Computed values

We ran PET-OMat-S (machine-learned potential) on CaAg4P2 (space group P42/mnm) and found that its bulk elastic modulus is 78 GPa.
We ran PBEsol+U on vanadium incorporated on the Zr sublattice in Zr$_2$N$_2$O (space group Immm) (under +3% of biaxial strain in the (100) plane (on the ordered crystal's own axes), 25% V) and found that its calculated E$_{LUMO}$ − E$_{HOMO}$ is 1.226 eV.
We ran r2SCAN+rVV10 on the (11-20) surface of SiSn (space group P63mc) (8.4 Å film, hydrogen-capped) and found that its EA is 3.18 eV.
When a neutral vacancy on the Ga sublattice in Ca$_2$LaGa$_6$ (space group P-31m) (54-atom cell, from the pure elements) is calculated with r²SCAN, the ΔE$_f$ is 2.10 eV.
When a (100) slab of PbClI (space group P4/nmm) (14.2 Å film) is calculated with r²SCAN, the valence band maximum below the vacuum level is 6.64 eV.
When a neutral Zn vacancy in YCuZnAl2 (space group I4mm) (25-atom cell) is calculated with TM (remark: doubtful: the average over energy may be far from the value at the Fermi level itself, and can even change the other way), the average DOS within approximately ±0.4 eV of the Fermi level is 0.463 states/eV per atom.
We ran r²SCAN on a neutral vacancy on the Ir sublattice in Ti$_2$IrGe$_2$ (space group P4/mnc) (40-atom cell) and found that its average DOS within approximately ±0.4 eV of the Fermi level is 0.677 states/eV per atom.
When a two-dimensional structure of SiAsS (space group P-1) (2 layers) is calculated with revTPSS, the EA is 3.88 eV.
We ran PBEsol on a (10-11) slab of V$_4$Cr (space group R-3m) (6.9 Å film) and found that its average DOS within approximately ±0.2 eV of the Fermi level is 1.328 states/eV per atom.
We ran PBEsol on AlGa$_5$PAs$_2$Sb$_3$ (space group Cm) and found that its ΔH$_f$ is -0.20 eV/atom.
We ran HSE06 on a neutral Sb-on-As antisite (site 1 of 4) in In4Al3As4Sb3 (space group Imm2) (28-atom cell) and found that its calculated maximum bandgap in the neighbourhood of the Fermi energy is 0.829 eV and its calculated E$_{LUMO}$ − E$_{HOMO}$ is 0.829 eV.
We ran PBEsol on a neutral Au-on-Ag antisite (site 6 of 7) in AuAg$_{14}$Zn (space group Amm2) (32-atom cell, from the pure elements) and found that its ΔE$_f$ is -0.16 eV.
We ran HSE06 on PbGeTeO$_6$ (space group P312) and found that its lattice parameter along the a axis is 5.090 Å, its length of lattice vector c is 5.511 Å, its mass per unit volume is 6.760 g/cc, its ⟨d$_{NN}$⟩ is 1.979 Å and its minimum nearest-neighbour distance is 1.902 Å. Experimentally, it has a = 5.089, c = 5.449 Å (powder, X-ray diffraction).
We ran r²SCAN on VCr$_4$Ir$_5$ (space group P4/mmm) and found that its average DOS within approximately ±0.4 eV of the Fermi level is 0.952 states/eV per atom.
When a (11-20) slab of LaNi$_2$Ga (space group R-3m) (12.4 Å film) is calculated with SevenNet-l3i5 (machine-learned potential), the surface energy γ is 0.98 J/m2.
When a (010) surface slab of Sc$_3$In$_2$Se$_6$ (about 12 Å thick (on the ordered crystal's own axes)) is calculated with vdW-DF3-opt2, the average DOS within approximately ±0.2 eV of the Fermi level is 0.321 states/eV per atom.